r2SCAN+rVV10 predicts that polar Pca2₁ Hf0.5Zr0.5O2 containing Cr on 12.5% of cation sites together with compensating O-site vacancies on 3.12% of O sites (relaxed lattice parameters and positions (zero stress), one Hf14Zr14Cr4O62 SQS, no configurational averaging) (remark: not checked against measurements) has a lattice constant a of 5.234 Å, a b-axis lattice constant of 5.016 Å and a unit-cell dimension along the c axis of 5.041 Å.
DFT (PBEsol) predicts that polar Pca2₁ ZrO2 containing Y on 6.25% of cation sites together with compensating O-site vacancies on 1.56% of O sites ((111) film, biaxial strain ε = +1%, one quasi-random cation arrangement in a Zr30Y2O63 cell) (remark: not checked against measurements) has a lattice constant a of 5.282 Å, a b-axis lattice constant of 5.086 Å and a unit-cell dimension along the c axis of 5.119 Å.
r2SCAN+rVV10 gives polar Pca2₁ Hf0.5Zr0.5O2 containing Sr on 3.12% of cation sites together with compensating O-site vacancies on 1.56% of O sites ((001) film, biaxial strain ε = -3%, one quasi-random cation arrangement in a Zr16Hf15SrO63 cell) (remark: not checked against measurements) a lattice constant a of 5.104 Å, a b-axis lattice constant of 4.895 Å and a unit-cell dimension along the c axis of 5.194 Å.
DFT-LDA predicts that rutile TiO2 with 2 Sc for Ti and 1 O vacancy in 8 formula units (lowest arrangement found, stress-free, space group Imm2, the ideal rutile cell's axes a ≤ b) (remark: not checked against measurements) has an a of 4.598 Å, a b-axis length of 4.598 Å, a length of lattice vector c of 3.025 Å, a volume per formula unit of 31.92 Å^3 and a largest absolute difference between a cell angle and 90° of 3.3 °.
DFT-LDA predicts that polar orthorhombic (Pca21) Hf0.5Zr0.5O2 with Ga on 12.5% of the cation sites and Nb on 12.5% of the cation sites (relaxed lattice parameters and positions (zero stress), one Hf12Zr12Ga4Nb4O64 SQS, no configurational averaging) (remark: not checked against measurements) has a lattice constant a of 5.202 Å, a b-axis lattice constant of 4.939 Å and a unit-cell dimension along the c axis of 4.978 Å.
In experiments on V2AlC (P63/mmc), a = 2.918 Å (powder, X-ray diffraction). r2SCAN meta-GGA gives V2AlC in P63/mmc an a of 2.886 Å, a length of lattice vector c of 13.119 Å and an enthalpy of formation (against diamond) of -0.62 eV per atom.
r2SCAN meta-GGA predicts that Al0.67Sc0.33N (wurtzite), Ga content 8.33% of cation sites ((0001) film, biaxial strain ε = +2%, one quasi-random cation arrangement in an Al28Sc16Ga4N48 cell) (remark: not checked against measurements) has a lattice constant a of 3.334 Å and a unit-cell dimension along the c axis of 4.908 Å.
r2SCAN meta-GGA gives HfO2:Si (Pca2₁, Si on 6.25% of cation sites) ((001) film, biaxial strain ε = -2%, one quasi-random cation arrangement in a Hf30Si2O64 cell) (remark: not checked against measurements) a lattice constant a of 5.192 Å, a b-axis lattice constant of 4.897 Å and a unit-cell dimension along the c axis of 5.096 Å.